DFT results

RPBE gives SrO₂ (I4/mmm, no. 139) a volume of 15 Å³ per atom. When SrO2 (I4/mmm) is measured, the volume is 13.76 Å³/atom (diffraction).
AM05 gives RbFeMo₂O₈ (P3̄m1, no. 164) a volume of 18 Å³ per atom.
vdW-DF-cx gives almandine (Fe₃Al₂Si₃O₁₂) a volume of 10 Å³ per atom. As measured, it has a volume of 9.57 Å³/atom (293 K, diffraction).
optB86b-vdW predicts that hexagonal YSi₂ has a volume of 19 Å³ per atom. As measured, it has a volume of 17.53 Å³/atom (diffraction).